Computed values

| Formula | Space group | Theory | Result | experiment |
|---|---|---|---|---|
| CdSiN₂ | I-42d, tetragonal | r²SCAN | total magnetic moment per atom 0.00 μB per atom | - |
| Rb₂PdI₅ | Cmmm, orthorhombic | r2SCAN+rVV10 | total magnetic moment per atom 0.00 μB per atom | - |
| Ti₆CoRh | Pm-3, cubic | PBE | total magnetic moment per atom 0.00 μB per atom | - |
| (H3O)Cl·H2O | Pm | optB86b-vdW | formation energy -0.96 eV/atom | - |
| Ti2TcO6 | Imm2 | r2SCAN+U | formation energy -2.73 eV/atom | - |
| NiVF8 | P2/c | r2SCAN+U | calculated direct gap Eg^dir 1.50 eV | - |
| TiTaO4 | I-4m2 | r²SCAN | cell volume per atom 12.5 Å³ per atom | - |
| TlBiSe₂ | R3m, rhombohedral | r²SCAN | cell volume per atom 30.5 Å³ per atom | - |
| InBF₄ | I-42m, tetragonal | HSE06 | calculated bandgap 5.32 eV | - |
| CoPS | Pmn2₁, orthorhombic | r2SCAN+rVV10 | total magnetic moment per atom 0.00 μB per atom | - |
| La₂(CN₂)NI | Cmmm, orthorhombic | r²SCAN | ρ_calc 5.50 g/cm^3; E_compound − E_competing phases -90 meV/atom; E_coh per atom 5.84 eV/atom | - |
| YPd₂Al₃ | P6/mmm, hexagonal | r²SCAN | formation energy -0.90 eV/atom | - |
| W₂RuB₂ | Cmmm, orthorhombic | r²SCAN | ρ_calc 14.66 g/cm^3; E_coh per atom 7.17 eV/atom; total DOS at the Fermi energy 0.46 per eV per atom | - |
| Lu₄Ir₇Ge₄Si₂ | I4/mmm, tetragonal | PBE | cell volume per atom 16.8 Å³ per atom | - |
| Ra2AcBiO6 | C2/m | r²SCAN | ρ_calc 8.95 g/cm^3; E_compound − E_competing phases -76 meV/atom; E_coh per atom 5.08 eV/atom | - |
| LiBeN | P6₃mc, hexagonal | r2SCAN+rVV10 | ρ_calc 2.03 g/cm^3; E_coh per atom 4.41 eV/atom | - |
| Ho₃Mg₃RhAu₂ | P-62m, hexagonal | PBE | cell volume per atom 22.1 Å³ per atom | - |
| NaLuTe₂ | Fd-3m, cubic | PBE | total magnetic moment per atom 0.00 μB per atom | - |
| NiCr2S4 | C2/m | PBE | formation energy -0.61 eV/atom | - |
| demicheleite-(Cl) (BiSCl) | - | HSE06 | calculated direct gap Eg^dir 2.64 eV | band gap = 1.9 eV (powder) |
| Mg₃Cd₄Pb₅ | P4/mmm, tetragonal | r²SCAN | cell volume per atom 25.4 Å³ per atom | - |
| Pr₂SiO₅ | P2₁/c, monoclinic | r²SCAN | cell volume per atom 14.2 Å³ per atom | - |
| SbBrF₂ | C2, monoclinic | PBE+D3 | formation energy -1.69 eV/atom | - |
| RbBa₂CrTe₄Br | I4/mcm, tetragonal | PBE | total magnetic moment per atom 0.22 μB per atom | - |
| Cs₄CoO₂Te | Cmmm, orthorhombic | r²SCAN | formation energy -1.25 eV/atom | - |
| GdCuAl | P-62m | r²SCAN | ρ_calc 7.11 g/cm^3; E_compound − E_competing phases -34 meV/atom; E_coh per atom 4.28 eV/atom; total DOS at the Fermi energy 0.51 per eV per atom | - |
| Zr₂CoP | P2₁/m, monoclinic | r²SCAN | formation energy -0.96 eV/atom | - |
| GaRuO₄ | I4₁md, tetragonal | r²SCAN | ρ_calc 6.30 g/cm^3; E_compound − E_competing phases 4 meV/atom; E_coh per atom 4.88 eV/atom | - |
| Ti₄NiAl₈ | Cmmm, orthorhombic | r²SCAN | formation energy -0.46 eV/atom | - |
| Ag₃FeCl₆ | P-31m, trigonal | r2SCAN+rVV10 | maximum local magnetic moment 3.90 Bohr magnetons; spontaneous magnetization 0.00 T; ferromagnetic stabilization energy relative to the lowest competing magnetic order -13.7 meV per magnetic atom | - |
| LiMgAlH₆ | P321, trigonal | DD-RSH-CAM | calculated energy by which the lowest direct gap exceeds the band gap with the DD-RSH-CAM functional 0.23 eV | - |
| Cu₅Te₃ | R-3m, rhombohedral | rev-vdW-DF2 | total magnetic moment per atom 0.00 μB per atom | - |